{"formula": "CrTaO4", "sg": "Cmmm, no. 65", "xc": "PBEsol", "cell parameter a [Å]": 6.448, "b [Å]": 6.555, "unit cell dimension c [Å]": 3.039, "D_calc [g/cc]": 7.678, "mean nearest-neighbour distance [Å]": 1.974, "separation of the closest pair of atoms [Å]": 1.970}
{"formula": "Lu2CdS4", "sg": "Fd-3m, no. 227", "xc": "PBE+D3(BJ)", "calculated largest spacing between adjacent energy levels near the Fermi level [eV]": 1.113, "calculated energy separation between the highest filled and lowest empty states [eV]": 1.113, "lab value": "band gap 2.5 eV (powder, 300 K, optical)"}
{"formula": "ordered AlP0.25Sb0.25As0.5", "sg": "Cm, no. 8", "xc": "LDA", "remark": "doubtful", "m_e* [m₀]": 0.13}
{"formula": "Ba3Cd2As4", "sg": "C2/m, no. 12", "case": "(010) face, 4.7 Å film", "xc": "PBE", "surface energy σ [J/m^2]": 0.6}
{"formula": "ordered W0.5Mo0.5S2", "sg": "P-3m1, no. 164", "case": "neutral vacant molybdenum site, 48-atom cell", "xc": "HSE06", "remark": "doubtful: the moment doesn't fit the electron count, so bands are partly filled on this k-mesh", "net magnetic moment of the simulation cell (spin only) [μ_B]": 1.616, "largest on-site spin moment [μ_B]": 0.155}
{"formula": "CoNiSi2", "sg": "Pmm2", "xc": "PBEsol", "magnetic moment [Bohr magnetons per atom]": 0.1}
{"formula": "TiIrO4", "sg": "Cmmm, no. 65", "case": "indium atom occupying an iridium lattice site, 1 in 4", "xc": "PBE", "DOS near E_F (about ±0.4 eV) [states/eV per atom]": 0.381}
{"formula": "V2Al5", "sg": "P4/mbm", "xc": "PET-MAD-S 1.6 (machine-learned potential)", "lowest Γ-point phonon frequency excluding acoustic modes (imaginary reported as negative) [1/cm]": 98.29}